Calculated properties

In2BiSbSe4 in P2/m / PET-OMAD-S (machine-learned potential) (remark: without LO-TO splitting) / ω_max(Γ) 149 cm-1
KNaCaSn in F-43m / PET-OMat-S (machine-learned potential) / Voigt–Reuss–Hill shear modulus 13.91 GPa / E_Hill 33.79 GPa / stiffness matrix element C11 35.71 GPa / stiffness matrix element C12 11.71 GPa / stiffness matrix element C44 15.36 GPa / νH 0.214
KAlSiO4 in I-4 / HSE / calculated smallest direct gap 6.403 eV
MgGeN2 in I-42d / B3PW91 / calculated Eg 4.31 eV [observed: MgGeN2 (Pna21): band gap 4.28 eV (film, optical transmittance)]
NaBiHf2O6 in Imm2, -1% uniaxial strain along [001] / HSE (remark: without LO-TO splitting) / ω_max(Γ) 806 cm-1
BeMgZn2S4 in P-42m / DFT-LDA / electron effective mass m* 0.26 m₀
V4Ni in C2/m, (001) in-plane biaxial strain of +3%, no out-of-plane cell relaxation / MEAM (force field) / strain energy 28.34 meV/atom / avg. in-plane stress (+ = tension) 10.84 GPa
BaLuO6I in P312, +3% (0001) biaxial strain / TASK / calculated smallest direct gap 3.709 eV
CaBiS2Br in C2/m / r²SCAN / directionally averaged hole effective mass (harmonic mean) 2.420 m₀
Y2CN2O2 in P-3m1, shear strain of +6.75% between the [11-20] and [1-100] directions / r2SCAN0 / calculated smallest direct gap 6.044 eV
BaMgAsBr in P4/nmm / vdW-DF2 / stiffness matrix element C13 18.97 GPa / stiffness matrix element C33 41.48 GPa / stiffness matrix element C44 9.64 GPa / νH 0.313 / aggregate compressional wave velocity VP 3.333 km s⁻¹ / isotropic aggregate VS 1.740 km s⁻¹
ZnIn2SnN4 in I-4 / MACE-MPA-0 (machine-learned potential) / ΔEf 0.03 eV per atom
NaTlS5 in Cm / HLE16 / orientationally averaged electronic relative permittivity εr,∞ 3.884 / orientationally averaged refractive index in the long-wavelength limit 1.971
Al3PAs2 in P3m1, at the lattice parameters of Al3PSb2 / HSE / calculated smallest direct gap 1.721 eV
Ba2MgCrO6 in I4/mmm, at the lattice parameters of Sr2MgCrO6 / PET-MAD-S 1.6 (machine-learned potential) (remark: without LO-TO splitting) / ω_max(Γ) 783 cm-1
Mo2RuRh3Si2 in I4mm, uniaxial strain ε = -2.4% along [110] / r²SCAN / mean strain normal to the load axis 0.561 %